{"formula": "Co2Fe3P6TeO24", "sg": "P1", "xc": "r2SCAN+U", "average volume per atom [Å3/atom]": 12.2}
{"formula": "CaRh2In", "sg": "Fm-3m", "xc": "DFT-r2SCAN", "average volume per atom [Å3/atom]": 17.6}
{"formula": "Ag3Au4Zn4", "sg": "P-1", "xc": "DFT-r2SCAN", "average volume per atom [Å3/atom]": 16.3}
{"formula": "A15 V3Ge", "xc": "DFT-r2SCAN", "average volume per atom [Å3/atom]": 13.3, "lab value": "volume = 13.48 Å³/atom (diffraction)"}
{"formula": "LiPuSn2Se4", "sg": "P2/m", "xc": "r2SCAN+rVV10", "average volume per atom [Å3/atom]": 25.8}
{"formula": "Rb3Y3SnSe8", "sg": "R-3m", "xc": "r2SCAN+rVV10", "average volume per atom [Å3/atom]": 31.6}
{"formula": "C15 SrPd2", "xc": "DFT-r2SCAN", "average volume per atom [Å3/atom]": 20.2, "lab value": "volume = 19.97 Å³/atom (diffraction)"}
{"formula": "MgCuSn2P4", "sg": "I-4", "xc": "DFT-r2SCAN", "average volume per atom [Å3/atom]": 23.0}
{"formula": "KUSiO5(OH)", "sg": "P2_1", "xc": "DFT-r2SCAN", "average volume per atom [Å3/atom]": 14.9}
{"formula": "Ce2Pd9Sb3", "sg": "Cmcm", "xc": "DFT-r2SCAN", "average volume per atom [Å3/atom]": 18.8, "lab value": "volume = 18.48 Å³/atom (diffraction)"}
{"formula": "Ce2CuS4", "sg": "P2_1/m", "xc": "DFT-r2SCAN", "average volume per atom [Å3/atom]": 21.3}
{"formula": "Ta2Pd", "sg": "Fmmm", "xc": "DFT-r2SCAN", "average volume per atom [Å3/atom]": 16.7}
{"formula": "LiLaEuSe3", "sg": "C2/m", "xc": "r2SCAN+rVV10", "average volume per atom [Å3/atom]": 26.5}
{"formula": "Sr2Zn", "sg": "I4/mmm", "xc": "DFT-r2SCAN", "average volume per atom [Å3/atom]": 37.4}
{"formula": "Y2Rh5SnB2", "sg": "P4/mbm", "xc": "DFT-r2SCAN", "average volume per atom [Å3/atom]": 14.8}
{"formula": "Li2Ag3PuO6", "sg": "C2/m", "xc": "DFT-r2SCAN", "average volume per atom [Å3/atom]": 12.8}
{"formula": "Cs2LiEuCl6", "sg": "Fm-3m", "xc": "r2SCAN+rVV10", "average volume per atom [Å3/atom]": 28.6}
{"formula": "V2MoIr", "sg": "P4/mmm", "xc": "DFT-r2SCAN", "average volume per atom [Å3/atom]": 14.0}
{"formula": "Pd7Cu2Zn2", "sg": "C2/m", "xc": "DFT-r2SCAN", "average volume per atom [Å3/atom]": 14.2}
{"formula": "Ag2NiCl4", "sg": "Cmmm", "xc": "r2SCAN+U", "average volume per atom [Å3/atom]": 23.0}
{"formula": "Ni6B2As", "sg": "Immm", "xc": "DFT-r2SCAN", "average volume per atom [Å3/atom]": 9.7}
{"formula": "Tb2Mg3Ni2", "sg": "Cmmm", "xc": "DFT-r2SCAN", "average volume per atom [Å3/atom]": 21.4, "lab value": "volume = 22.04 Å³/atom (295 K, diffraction)"}
{"formula": "MgAgAu", "sg": "Cmcm", "xc": "DFT-r2SCAN", "average volume per atom [Å3/atom]": 17.3}
{"formula": "BaEuPBr", "sg": "R3m", "xc": "r2SCAN+rVV10", "average volume per atom [Å3/atom]": 32.4}
{"formula": "ordered Ge0.5Si0.5", "sg": "Pmma", "xc": "DFT-r2SCAN", "average volume per atom [Å3/atom]": 21.4}
{"formula": "Cs3NpCl6", "sg": "C2/m", "xc": "r2SCAN+rVV10", "average volume per atom [Å3/atom]": 38.5}
{"formula": "Ni7SnSb2", "sg": "I4/mmm", "xc": "DFT-r2SCAN", "average volume per atom [Å3/atom]": 14.4}
{"formula": "VWRhPt", "sg": "Pmmm", "xc": "DFT-r2SCAN", "average volume per atom [Å3/atom]": 14.3}
{"formula": "VCr8", "sg": "I4/mmm", "xc": "DFT-r2SCAN", "average volume per atom [Å3/atom]": 12.9}
{"formula": "Na4Pd(PO4)2", "sg": "C2/m", "xc": "DFT-r2SCAN", "average volume per atom [Å3/atom]": 12.9}
{"formula": "Ca8Pt2Sb", "sg": "C2/m", "xc": "DFT-r2SCAN", "average volume per atom [Å3/atom]": 30.6}
{"formula": "KLa2CuS4", "sg": "Cmcm", "xc": "r2SCAN+rVV10", "average volume per atom [Å3/atom]": 25.5}